DFT results

tetragonal YLiF₄ (#88), using the r²SCAN-relaxed structure; evGW0; theoretical VBM–CBM gap: 13.05 eV; vs experiment: band gap = 10.48 eV
C-type Sc₂O₃, using the r²SCAN-relaxed structure; LC-ωPBE; theoretical VBM–CBM gap: 11.25 eV; vs experiment: band gap = 6.0 eV (approximate)
KY(TeO3)2 (Pnma), on the r2SCAN structure; G₀W₀@HSE06; theoretical VBM–CBM gap: 5.63 eV
α-SnO (#129); r2SCANh; theoretical VBM–CBM gap: 0.78 eV; vs experiment: band gap = 0.7 eV
LiBa4Ga5Se12 (P-421c), on the r2SCAN+rVV10 structure; HSE06; theoretical VBM–CBM gap: 2.90 eV
monoclinic W₂YbKO₈ (#15); r2SCANh; theoretical VBM–CBM gap: 3.31 eV
monoclinic InCl₃ (#12); HSEsol; theoretical VBM–CBM gap: 5.16 eV
tetragonal PdCs₂Se₈ (#142), cell and ions relaxed in r2SCAN+rVV10; HSE06; theoretical VBM–CBM gap: 2.05 eV
Ca2Fe2O5 (Pnma); revPBE; theoretical VBM–CBM gap: 0.48 eV
monoclinic Sb₅O₇I (#14); PBEsol (remark: it relaxed far from the starting structure); theoretical VBM–CBM gap: 2.41 eV; vs experiment: optical gap = 3.3 eV (2MC, single crystal, 298 K, optical absorption edge)
monoclinic In₃AgK₂Se₆ (#15), cell and ions relaxed in r2SCAN+rVV10; B3LYP; theoretical VBM–CBM gap: 2.38 eV
tetragonal CdSr₂Ge₂OS₆ (#113), using the r²SCAN-relaxed structure; HSE06; theoretical VBM–CBM gap: 3.59 eV; vs experiment: band gap = 3.62 eV (optical)
monoclinic TlAsSe₂ (#14), cell and ions relaxed in r2SCAN+rVV10; B3LYP (remark: it relaxed far from the starting structure); theoretical VBM–CBM gap: 1.90 eV
matlockite-type SrClF; BEEF-vdW; theoretical VBM–CBM gap: 6.19 eV
gamma-CuI (#216), cell and ions relaxed in r2SCAN+rVV10; TASK; theoretical VBM–CBM gap: 2.55 eV; vs experiment: band gap = 3.0 eV
HoN (Fm-3m); r2SCANh (remark: 4f levels left out); theoretical VBM–CBM gap: 0.94 eV; vs experiment: HoN (Fm-3m): smallest direct gap = 1.48 eV (film, optical spectroscopy)
α-BaZn2As2 (Pnma), on the r2SCAN structure; evGW0; theoretical VBM–CBM gap: 0.98 eV; vs experiment: BaZn2As2 (tetragonal ThCr2Si2-type (beta), I4/mmm): band gap = 0.23 eV (ceramic, four-probe dc conductivity)
antifluorite Mg2Ge (Fm-3m); HSE06; theoretical VBM–CBM gap: 0.52 eV; vs experiment: band gap = 0.54 eV (antifluorite, 298 K)
chalcopyrite AlAgSe₂ (#122); HSEsol; theoretical VBM–CBM gap: 2.24 eV; vs experiment: band gap = 2.55 eV (chalcopyrite)
cubic Os₂RbO₆ (#227); PBE0; theoretical VBM–CBM gap: 0.00 eV; vs experiment: band gap = 0 eV (a metal, no gap)
inverse spinel Fe₂MgO₄ (#74); RPBE; theoretical VBM–CBM gap: 0.00 eV
α-FeP₄; PBE0; theoretical VBM–CBM gap: 2.67 eV; vs experiment: band gap = 0.32 eV (monoclinic, 300 K, thermal gap, twice the resistivity activation energy, resistivity vs temperature)
orthorhombic CaAl₂Si₂O₇(OH)₂·H₂O (#63); BLYP; theoretical VBM–CBM gap: 5.13 eV
orthorhombic ZrGeTe₄ (#36), cell and ions relaxed in r2SCAN+rVV10; G₀W₀@PBE; theoretical VBM–CBM gap: 0.64 eV; vs experiment: optical gap = 0.5 eV (roughly, an indirect gap, at room temperature, from a Tauc plot, on bulk flakes)
rhombohedral BaLiB₉O₁₅ (#167); r2SCAN0; theoretical VBM–CBM gap: 8.45 eV
orthorhombic Sn₂ZnNa₂S₆ (#43), cell and ions relaxed in r2SCAN+rVV10; QSGW; theoretical VBM–CBM gap: 4.01 eV; vs experiment: band gap = 2.71 eV (orthorhombic)
rhombohedral GaF₃ (#167); PBE; theoretical VBM–CBM gap: 4.65 eV; vs experiment: band gap = 9.8 eV
chalcopyrite CdSiAs₂, using the r²SCAN-relaxed structure; DD-r2SCANH with spin-orbit coupling; theoretical VBM–CBM gap: 1.45 eV; vs experiment: band gap = 1.52 eV
orthorhombic Ba₃GeS₅ (#62); SCAN; theoretical VBM–CBM gap: 2.46 eV; vs experiment: band gap = 3.0 eV (orthorhombic, single crystal)
rock-salt YN (Fm-3m), on the r2SCAN structure; PBE0; theoretical VBM–CBM gap: 1.75 eV; vs experiment: band gap = 1.5 eV
cubic SnCs₂Br₆, cell and ions relaxed in r2SCAN+rVV10; evGW0; theoretical VBM–CBM gap: 3.85 eV
monoclinic TaInO₄, using the r²SCAN-relaxed structure; HSE06; theoretical VBM–CBM gap: 5.32 eV